Calculated properties

We ran r2SCAN on AgIn4 [P-6m2] (remark: doubtful: it includes the strain energy of another functional's geometry) and found that its formation energy is 0.02 eV atom⁻¹.

We ran PBE+D3(BJ) on Ag2PNS4 [Cm] (-0.8% equibiaxial strain in (001)) and found that its average volume per atom is 18.5 Å³/atom.

We ran r2SCAN on LiRh2As [Fm-3m] (at 6 GPa) and found that its average volume per atom is 12.5 Å³/atom.

When the hafnium titanium nitride Hf2TiN3 [P-3m1] (-4.5% equibiaxial strain in (0001)) is calculated with PBEsol, the density of states within about 0.2 eV of the Fermi energy is 0.317 states/eV per atom, the strain-induced change in total energy is 71.13 meV per atom and the average in-plane stress (σxx + σyy)/2 (tensile > 0) is -24.79 GPa.

We ran PBE on Co3Mn intermetallic [Pm-3m] (remark: doubtful) and found that its density of states within about 0.2 eV of the Fermi energy is 1.105 states/eV per atom, its Fermi velocity averaged over the Fermi surface is 2.578 10⁵ m/s, its spin polarization near the Fermi level is 66.74 % and its highest spin magnetic moment among all atomic sites is 2.683 Bohr magnetons. In experiments on Co0.75Mn0.25 (alloy, Fm-3m), the ordered moment is 0.6 μB (for Co, average moment).

We ran PBEsol on the yttrium manganese oxide Y2Mn2O7 [Fd-3m] (remark: doubtful) and found that its CBM effective mass is 1.11 mₑ.

We ran PBE on CaZrRh2In10 intermetallic [Pmmm] (-1.2% [001] uniaxial strain) and found that its density of states within about 0.4 eV of the Fermi energy is 0.414 states/eV per atom, its strain-induced change in total energy is 0.976 meV per atom and its σ (uniaxial, tension positive) is -1.067 GPa.

When CsI [Fm-3m] (-1.5% biaxial strain in the (001) plane) is calculated with PET-MAD-S 1.6 (machine-learned potential), the average volume per atom is 56.9 Å³/atom. In experiments on unstrained CsI (Pm-3m), the volume is 47.62 Å³/atom (diffraction).

We ran PET-OMat-S+D3(BJ) (machine-learned potential) on tetragonal HfO2 (remark: without LO-TO splitting) and found that its highest phonon wavenumber at q = 0 (without LO–TO splitting) is 670 cm⁻¹. As measured, HfO2 (monoclinic, P21/c) has a highest zone-centre phonon of 774 cm⁻¹ (highest Raman-active mode, Raman spectroscopy).

When the tin iron hydride SnFeH2 [Cmmm] is calculated with PBEsol, the average volume per atom is 10.0 Å³/atom.

We ran PBE on Heusler MnCo2Sb [Fm-3m] and found that its cell length a is 6.017 Å, its density ρ is 8.979 g/cc and its ⟨dNN⟩ is 2.606 Å.

We ran r2SCAN+rVV10 on LiBGeO4 [I-4] and found that its calculated VBM–CBM gap is 5.12 eV.

We ran PBE on Sn3GeSi2 [P3m1] and found that its cell length a is 4.321 Å, its unit cell dimension c is 10.58 Å, its density ρ is 4.708 g/cc, its ⟨dNN⟩ is 2.570 Å, its shortest Sn nearest-neighbour distance is 2.631 Å and its longest Sn bond length in the first coordination shell is 2.868 Å.

When Nb2O5 [Pbam] (at 10 GPa) is calculated with HSE06@PBE, the calculated VBM–CBM gap is 3.70 eV. Measurements on Nb2O5 (phase not stated) find a band gap of 3.4 eV (n-type).

When the lead fluoride PbF2 [Fm-3m] is calculated with RPBE, the static εr is 49.6. Experimentally, it has a static permittivity of 29.3 (cubic, temperature doubtful, printed as about 20 K).

When In2Ga2AlAs5 [Imm2] (+3.6% biaxial strain in the (001) plane) is calculated with PET-MAD-S 1.6 (machine-learned potential), the average volume per atom is 25.9 Å³/atom.

When the gallium aluminum oxide GaAl3O6 [R-3] (R-3 configuration, 50% heteroatomic pairs) is calculated with PBE, the average volume per atom is 9.1 Å³/atom.

We ran HSE06@PBE on AlBN2 [P3m1] (+1% equibiaxial strain in (0001)) and found that its calculated VBM–CBM gap is 5.67 eV.

We ran PET-MAD-S 1.6 (machine-learned potential) on SnGeC14 [Imm2] and found that its formation energy is 1.02 eV atom⁻¹.

We ran r2SCAN on CeIr5 [P6/mmm] (at 15 GPa) and found that its cell length a is 5.160 Å, its unit cell dimension c is 4.281 Å, its density ρ is 18.53 g/cc, its ⟨dNN⟩ is 2.656 Å, its shortest Ir nearest-neighbour distance is 2.580 Å and its longest Ir bond length in the first coordination shell is 2.608 Å. When CeIr5 (P6/mmm) at ambient pressure is measured, a = 5.282, c = 4.328 Å (diffraction).

When Au3In3N2Sb2 [P4mm] (under 2 GPa pressure) is calculated with RPBE, the density of states within about 0.2 eV of the Fermi energy is 0.464 states/eV per atom.

When HfTi3O8 [Immm] (+0.75% uniaxial strain along [010]) is calculated with PBE, the cell length a is 6.059 Å, the lattice constant b is 6.675 Å, the unit cell dimension c is 6.682 Å, the density ρ is 5.531 g/cc, the ⟨dNN⟩ is 1.973 Å and the shortest O nearest-neighbour distance is 1.952 Å.

When Zr4IrCu3 intermetallic [P4/mmm] is calculated with PBEsol, the formation energy is -0.32 eV atom⁻¹.

We ran GFN1-xTB (tight binding) on Sn3SiGe2 [Imm2] (-1% equibiaxial strain in (001)) and found that its strain-induced change in total energy is 1.119 meV per atom and its average in-plane stress (σxx + σyy)/2 (tensile > 0) is -0.705 GPa.